First-principles data

DFT (r2SCAN) predicts that PbAl2TiO6 (C2/c) has a cell volume per atom of 13.4 Å^3/atom.

vdW-DF-C09 predicts that Sn2TiS4TeSe (Cm) has a cell volume per atom of 24.2 Å^3/atom.

DFT (r2SCAN) predicts that Zn3HgSe2Te2 (Amm2) has a cell volume per atom of 27.1 Å^3/atom.

PET-OMat-S (machine-learned potential) gives Y2CrMnO6 (P2_1/c) (remark: not the ground state) a cell volume per atom of 11.5 Å^3/atom.

PET-MAD-S 1.6+D3(BJ) (machine-learned potential) gives Sn2SiGe3Se12 (P1) a cell volume per atom of 27.7 Å^3/atom.

SOGGA gives VIr3 (Pm-3m) a cell volume per atom of 13.6 Å^3/atom. When VIr3 (Pm-3m) is measured, the volume is 13.85 Å³/atom (diffraction).

DFT (r2SCAN) gives PoGa2Se4 (I4/m) a cell volume per atom of 27.6 Å^3/atom.

PET-OMAD-S (machine-learned potential) gives Ag3PdZn2Si4 (C2) a cell volume per atom of 16.9 Å^3/atom.

DFT (r2SCAN) predicts that ZrS (zirconium monosulfide) (P4/nmm) has a cell volume per atom of 18.0 Å^3/atom. Experimentally, it has a volume of 19.88 Å³/atom (diffraction).

hybrid DFT (HSE06) predicts that NbPd7 (Fmmm) has a cell volume per atom of 15.1 Å^3/atom.

rev-vdW-DF2 predicts that WInOBr4 (P-1) (remark: doubtful: it relaxed to a cell whose proportions differ from the given one's by over 8%) has a cell volume per atom of 25.8 Å^3/atom.

r2SCAN+rVV10+SOC predicts that SrTaF7 (P2_1/m) has a cell volume per atom of 12.8 Å^3/atom.

PET-MAD-S 1.6 (machine-learned potential) predicts that LuAu4 (I4/m) has a cell volume per atom of 18.8 Å^3/atom.

vdW-DF-C09 predicts that Ba3P2O2Se6 (P-3m1) has a cell volume per atom of 27.0 Å^3/atom.

DFT (PBEsol) gives Mg3Si2 (P43212) a cell volume per atom of 18.6 Å^3/atom.

SevenNet-l3i5+D3(BJ) (machine-learned potential) predicts that AlMgZnSbO6 (R3) has a cell volume per atom of 10.2 Å^3/atom.